Simulation summary

Crystal, Space group, System, Method, Calculated band gap [eV], experiment
MgCdZn2O4, Amm2, -, PW91, 0.73, -
4H-stannic sulfide, -, "atomically thin sheet, number of layers: 4", HSE06+D3(BJ), 2.07, "bulk SnS2 (4-layer polytype, P63mc): band gap 2.22 eV (optical absorption)"
rhombohedral diindium trioxide, -, -, PBEsol, 0.85, optical gap 3.7 eV (corundum (α))
Ga3Al3As4Sb2, Cm, "(010) surface plane, thickness t = 18.8 Å", HSE06@PBE, 1.17, -
ZrPt3Se8, -, sheet, HSE06@PBE, 1.19, -
Li5NaCl4Br2, C2/m, -, HSE06@PBE, 6.46, -
MoPt2-type Pt2V, -, "(001) surface plane, thickness t = 4.2 Å", r²SCAN, 0.00, -
GaAl5N3P3, P1, -, PBE0, 1.87, -
dibismuth tritelluride, R-3m, "atomically thin sheet, 1L nanosheet", HSE06@PBE, 1.49, "Bi2Te3 (rhombohedral tetradymite, R-3m): band gap 0.14 eV (film, 10 layers, 300 K, ARPES)"
Si5C, I-4m2, -, PBE+D3, 0.00, -
HfTi2Zr3N4, Cm, -, LAK, 0.00, -
Ti2N2O, Cmc21, -, PBEsol+U, 2.19, -
ZrV2CN2, P3m1, "(11-20) surface, 4.5 Å film", PBEsol, 0.00, -
diantimony trisulfide, R-3m, -, HSE06@PBE, 0.54, Sb2S3 (Pnma): band gap 1.78 eV (direct)
2H-SiC, P63mc, "(10-10) surface, 16.1 Å film, hydrogen-capped", PBE, 2.55, "bulk SiC (2H, P63mc): band gap 3.33 eV"
Ga2NAs, R3m, "(11-20) surface, 3.6 Å film", PBEsol, 0.60, -
ordered HfGe1.5Si0.5N4, Pm, -, PW91, 1.83, -
Sb2AsPO8, -, atomically thin sheet, HSE06@PBE, 5.01, -
Sc2Ge2S5, P-3m1, "atomically thin sheet, number of layers: 2", HSE06, 1.42, -
W2Mo2TaY, Imm2, -, r²SCAN, 0.00, -
AlZnScO4, R3m, -, HSEsol, 5.00, -
CoNi2, C2/m, "(100) surface, 18.0 Å film", PBEsol, 0.00, -
delafossite PdCoO2, R-3m, "(11-20) surface, 4.2 Å film", r²SCAN, 0.00, "bulk PdCoO2 (R-3m): band gap 0 eV (a metal, no gap)"
zinc-blende Si0.5Ge0.5, -, -, HSE06@PBE, 1.13, "Si0.5Ge0.5 (alloy, amorphous): optical gap 1.45 eV (film, hydrogenated a-Si,Ge:H, about 50 at.% Ge, glow discharge, Tauc plot)"